Computed values

Sc4RuPd3 (space group P4/mmm) was studied in DFT-r2SCAN (remark: metallic, and in good metals electrons carry most of the heat), where its electronic part of the thermal conductivity at 300 K derived from the electrical resistivity via the W–F law equals 74 W/mK, its Pugh's ratio B/G equals 2.62, its speed of sound (longitudinal) equals 5.20 km s⁻¹, its shear sound velocity equals 2.61 km s⁻¹, its Debye sound velocity vD equals 2.93 km s⁻¹, its Debye temperature equals 337 K and its minimum lattice thermal conductivity equals 0.86 W/mK. CuZnF4 (space group C2/c) was studied in DFT-r2SCAN, where its elastic modulus c44 equals 30.3 GPa, its elastic modulus c55 equals 44.9 GPa, its elastic modulus c66 equals 18.0 GPa, its elastic modulus c15 equals -1.4 GPa, its elastic modulus c25 equals -5.4 GPa and its elastic modulus c35 equals 3.0 GPa. Within DFT-r2SCAN, Y12Co5Al (space group Immm) is found to have a magnetization M of 0.0 μB per atom. Within DFT-r2SCAN, V2Mn3Al3 (space group Immm) is found to have a magnetization M of 0.0 μB per atom. Within DFT-r2SCAN, Sr5CaAl2O8F2 (space group Fmm2) is found to have an Al NQCC (absolute value) of 5.73 MHz, a highest NQR transition frequency for Al of 1.71 MHz, an electric field gradient Vzz at F of -0.99 ×10²¹ V/m² and a quadrupole asymmetry parameter for fluorine of 0.22. Within r2SCAN+rVV10, Tl5Ag3(P2S6)2 (space group C2/c) is found to have a P–S nearest-neighbor distance of 2.02 Å, an Ag–S nearest-neighbor distance of 2.51 Å and a Tl–S nearest-neighbor distance of 3.11 Å. La2AgAl2 (space group C2/m) was studied in DFT-r2SCAN, where its resistivity–mean free path product along the worst axis equals 30.9 ×10⁻¹⁶ Ω m². Within DFT-r2SCAN, NbW2Mo5 (space group I4/mmm) is found to have a calculated E_gap with SO coupling of 0.00 eV. Within DFT-r2SCAN, Yb2SiS4 (space group P2_1/m) is found to have an average QTAIM atomic volume of Yb of 16.4 Å3, an average QTAIM atomic volume of Si of 5.4 Å3 and an average QTAIM atomic volume of S of 28.2 Å3. C8H5NiS3Se2 (space group P21) was studied in DFT-HSE06, where its maximum absolute local magnetic moment on Ni (atomic-sphere integration) equals 0.63 μB. Within DFT-r2SCAN, Yb4Cu2Sn5 (space group Pmmn) is found to have a volume of 24 Å³ per atom. In experiments on it, the volume is 24.60 Å³/atom (293 K, diffraction). Within DFT-r2SCAN, ordered TaW2.5Mo2.5 (space group C2/m) is found to have a lightness (L*) of 80, a CIE a* of 2, a colour coordinate b* of 1 and a CIELAB chroma C* of 2. Within r2SCAN+rVV10, TiTeSe4 (space group C2/m) is found to have an elastic modulus c11 of 32.1 GPa, an elastic modulus c12 of 10.0 GPa, an elastic modulus c13 of 14.8 GPa, an elastic modulus c22 of 105 GPa, an elastic modulus c23 of 25.4 GPa and an elastic modulus c33 of 111 GPa. Sr4Mn3O8Cl2 (space group I4/mmm) was studied in r2SCAN+U, where its spacing between the uppermost valence band and the next one of like spin equals 0.69 eV. Within r2SCAN+rVV10, Tl2CeI6 (space group R-3) is found to have a Pugh's ratio B/G of 3.04, a speed of sound (longitudinal) of 1.79 km s⁻¹, a shear sound velocity of 0.85 km s⁻¹, a Debye sound velocity vD of 0.96 km s⁻¹, a Debye temperature of 82 K and a minimum lattice thermal conductivity of 0.16 W/mK. Within DFT-r2SCAN, scandium sesquisulfide (space group C2/m) is found to have an effective mass of electrons at an angle of 34° to the normal of the (100) plane of 0.39 m_0, a conduction-band effective mass along b of 0.44 m_0 and an electron effective mass along a direction 34° from [001] of 0.84 m_0. Within DFT-r2SCAN, Ca5(O2)(PO4)3 (space group P6_3/m) is found to have an average QTAIM atomic volume of Ca of 11.7 Å3, an average QTAIM atomic volume of P of 2.8 Å3 and an average QTAIM atomic volume of O of 14.1 Å3. Within r2SCAN+rVV10, CaLa2N (space group R-3m) is found to have a magnetization M of 0.0 μB per atom. Ce(HPO3)2 (space group P-3m1) was studied in r2SCAN+rVV10, where its pressure derivative of the band gap equals 10.9 meV/GPa, its calculated dE_g/d ln V equals -0.24 eV, its calculated V(∂Eg^dir/∂V) equals -0.31 eV and its hydrostatic bulk modulus equals 21.7 GPa. Within DFT-r2SCAN, Ni2Pt2Cu3 (space group C2/m) is found to have a PDOS(EF) of nickel 3d orbitals per eV per atom of Ni of 1.09, a PDOS(EF) of platinum 5d orbitals per eV per atom of Pt of 0.58 and a PDOS(EF) of copper 3d orbitals per eV per atom of Cu of 0.20. Within DFT-r2SCAN, Hf2FeB2 (space group Cmmm) is found to have a density of states at the Fermi level of 0.42 per eV per atom. Within DFT-r2SCAN, YCu2AlSi (space group I4mm) is found to have a bandwidth of hyperbolic dispersion of 0.00 eV and an average interband ε₂ between 800 and 2500 nm of 18. Ca4HfNb3N8 (space group R-3m) was studied in DFT-r2SCAN, where its electric field gradient Vzz at Hf equals 2.13 ×10²¹ V/m², its quadrupole asymmetry parameter for hafnium equals 0.00, its Hf NQCC (absolute value) equals 173 MHz, its highest NQR transition frequency for Hf equals 37.1 MHz, its electric field gradient Vzz at Nb equals 2.14 ×10²¹ V/m² and its quadrupole asymmetry parameter for niobium equals 0.59. ZrMoZn4 (space group F-43m) was studied in DFT-r2SCAN, where its Drude plasma energy ħΩ_p equals 2.38 eV, its r.m.s. Fermi speed equals 2.95 ×10⁵ m/s and its resistivity–mean free path product (ρλ) equals 27.6 ×10⁻¹⁶ Ω m².